hexagonal DyNi₄B (dysprosium nickel boride) [P6/mmm] by DFT-r2SCAN (remark: 4f moments left out) → total magnetic moment per atom 0.0 μB per atom; vs experiment: saturation moment per atom = 1.25 μB
tetragonal Ba₂TcO₄ (barium technetium oxide) [I4/mmm] by DFT-r2SCAN → total magnetic moment per atom 0.0 μB per atom
tetragonal Mn₄Os₂TlTe₂ (manganese osmium thallium telluride) [I4/mmm] by DFT-r2SCAN → total magnetic moment per atom 0.0 μB per atom
anti-Ruddlesden-Popper Ba₄Sb₂O by r2SCAN+rVV10 → total magnetic moment per atom 0.0 μB per atom
Nd2CrO4 [I4/mmm] by DFT-r2SCAN (remark: 4f moments left out) → total magnetic moment per atom 0.0 μB per atom
cubic Co-Fe-Al compound Co₂FeAl [Fm3̄m] by DFT-r2SCAN → total magnetic moment per atom 1.3 μB per atom; vs experiment: saturation moment per atom = 1.175 μB (polycrystal, 10 K, M-H loop)
rhombohedral Cr₃WO₆ (chromium tungsten oxide) [R3̄] by r2SCAN+U → total magnetic moment per atom 1.2 μB per atom
tetragonal Ba₂AlF₇ (barium aluminum fluoride) [P4₂/m] by DFT-r2SCAN → total magnetic moment per atom 0.0 μB per atom
SrMnO3 [Pm-3m] by r2SCAN+rVV10 → total magnetic moment per atom 0.0 μB per atom
rhombohedral LaMnSiF [R3̄m] by DFT-r2SCAN → total magnetic moment per atom 0.0 μB per atom
rhombohedral FeF₃ (iron fluoride) [R32] by r2SCAN+U → total magnetic moment per atom 0.0 μB per atom
tetragonal PrMnSiH [P4/nmm] by DFT-r2SCAN (remark: 4f moments left out) → total magnetic moment per atom 0.0 μB per atom
trirutile LiFe₂F₆ [P4₂nm] by r2SCAN+U → total magnetic moment per atom 0.0 μB per atom
half-Heusler MnNiSb [F4̄3m] by DFT-r2SCAN → total magnetic moment per atom 1.4 μB per atom; vs experiment: saturation moment per atom = 1.3 μB (C1b)
monoclinic Sr₂Mn₃FeAs₄ (strontium manganese iron arsenide) [Cm] by DFT-r2SCAN → total magnetic moment per atom 0.0 μB per atom
Mn2BeAl [Fm-3m] by DFT-r2SCAN → total magnetic moment per atom 1.6 μB per atom